Calculated properties

Q: What does r2SCAN+SOC give for LiBiTi<sub>2</sub>O<sub>6</sub> (No. 146) (under biaxial strain of -1% in the (0001) plane) (remark: doubtful)?
A: The m<sub>h</sub>* (harmonic average over directions) is 2.209 m₀.

Task: estimate the PBE result for HfZrWC (No. 187) (uniaxial strain ε = -3% along [0001]).
Answer: D(E) averaged from about 0.2 eV below to about 0.2 eV above E<sub>F</sub> 0.872 states/eV per atom, strain energy per atom 10.93 meV/atom and uniaxial stress σ (positive in tension) -7.158 GPa

Q: What does PBEsol give for alpha-Ge<sub>3</sub>N<sub>4</sub> (under biaxial strain of -2.4% in the (0001) plane) (remark: doubtful)?
A: The m<sub>h</sub>* (harmonic average over directions) is 1.492 m₀.

Q: What does HSE06@PBE give for Ga3AlN4 (P-43m) (+1% uniaxial strain along [111])?
A: The calculated band gap is 3.32 eV.
Experimentally, Al0.25Ga0.75N (alloy, amorphous) has an optical gap of 4.1 eV (film, from transmission cutoff near 300 nm, UV-visible transmission).

Task: estimate the MACE-MPA-0 (machine-learned potential) result for InBAsSb (No. 25).
Answer: cell volume per atom 22.8 Å3/atom

Q: What does EAM (force field) give for ordered W<sub>0.8</sub>Mo<sub>0.2</sub> (No. 166) ((0001) in-plane biaxial strain of +2%, no out-of-plane cell relaxation)?
A: The lowest zone-centre optic mode frequency (negative when imaginary) is 138.9 cm^-1.

Task: estimate the HSE06@PBE result for ordered GaSe<sub>0.875</sub>S<sub>0.125</sub> (No. 8) (+2.25% [100]/[010] shear strain).
Answer: calculated smallest direct gap 1.563 eV

Task: estimate the PBEsol result for cubic SnTiO<sub>3</sub> (No. 221).
Answer: formation enthalpy -2.30 eV/atom

Q: What does rev-vdW-DF2 give for H (No. 139) (uniaxial strain ε = +1.2% along [001])?
A: The average nearest-neighbor distance ⟨d<sub>NN</sub>⟩ is 0.751 Å and the mean strain normal to the load axis is -0.611 %.

Q: What does PBEsol give for pyrophanite (MnTiO<sub>3</sub>) (No. 148)?
A: The formation enthalpy is -2.49 eV/atom.
In experiments on it, the formation enthalpy is -1355.6 kJ/mol (298 K).

Q: What does revPBE give for hcp Ir (P63/mmc)?
A: The cell volume per atom is 14.7 Å3/atom.
As measured, Ir (Fm-3m) has a volume of 14.15 Å³/atom (diffraction).

Q: What does GFN1-xTB (tight binding) give for Co<sub>3</sub>PdSi<sub>4</sub> (No. 146)?
A: The bulk modulus is 163 GPa.

Q: What does PBEsol give for a free-standing 2D crystal of HfSnS<sub>4</sub> (remark: without LO-TO splitting)?
A: The highest Γ-point phonon frequency is 338 cm^-1.

Q: What does PBEsol give for MgNb<sub>2</sub>O<sub>6</sub> (No. 13)?
A: The formation enthalpy is -2.77 eV/atom.
In the lab, MgNb2O6 (Pbcn) shows a formation enthalpy of -2576 kJ/mol, or -2.966 eV/atom (powder, DSC heat of reaction of MgO with Nb2O5).

Task: estimate the MACE-MPA-0 (machine-learned potential) result for WSb (No. 187) (under 10 GPa).
Answer: cell volume per atom 18.0 Å3/atom

Q: What does PET-OMAD-S (machine-learned potential) give for ordered In<sub>0.8</sub>Ga<sub>0.2</sub>N (No. 44)?
A: The lowest zone-centre optic mode frequency (negative when imaginary) is 75.10 cm^-1.

Task: estimate the PBE result for CsFe<sub>2</sub>SiAs (No. 107) (ISPIN = 1).
Answer: D(E) averaged from about 0.4 eV below to about 0.4 eV above E<sub>F</sub> 1.017 states/eV per atom

Q: What does r2SCAN give for CsInTi<sub>2</sub>O<sub>6</sub> (No. 123) (remark: doubtful: it includes the strain energy of another functional's geometry)?
A: The formation enthalpy is -2.44 eV/atom.

Task: estimate the RPBE result for Li<sub>8</sub>Se<sub>3</sub>O (No. 221) (remark: doubtful: the cell is unstable against strain in DFT).
Answer: elastic stiffness coefficient c<sub>11</sub> 79.11 GPa, elastic stiffness coefficient c<sub>12</sub> 14.28 GPa and elastic stiffness coefficient c<sub>44</sub> -154.4 GPa

Task: estimate the LDA result for WSeTe (P-6m2) (P-6m2 order with 7% unlike pairs) (remark: doubtful: it includes the strain energy of another functional's geometry).
Answer: energy relative to the P-6m2 ordering with 0% unlike pairs -0.499 meV/atom

Q: What does PBE give for a free-standing 2D crystal of NbS<sub>2</sub>?
A: The lowest zone-centre optic mode frequency (negative when imaginary) is 206.8 cm^-1.

Task: estimate the PW91 result for a free-standing 2D crystal of GeSe (remark: doubtful).
Answer: conduction-band effective mass 0.20 m₀

Q: What does PBE give for ordered Hg<sub>0.5</sub>Zn<sub>0.5</sub>Se<sub>0.5</sub>Te<sub>0.5</sub> (No. 160)?
A: The cell volume per atom is 30.0 Å3/atom.

Task: estimate the PBE result for Ta<sub>2</sub>NbN<sub>3</sub> (No. 174) (under biaxial strain of -2.4% in the (0001) plane).
Answer: strain energy per atom 27.57 meV/atom and average of the two in-plane principal stresses (tension taken as positive) -16.40 GPa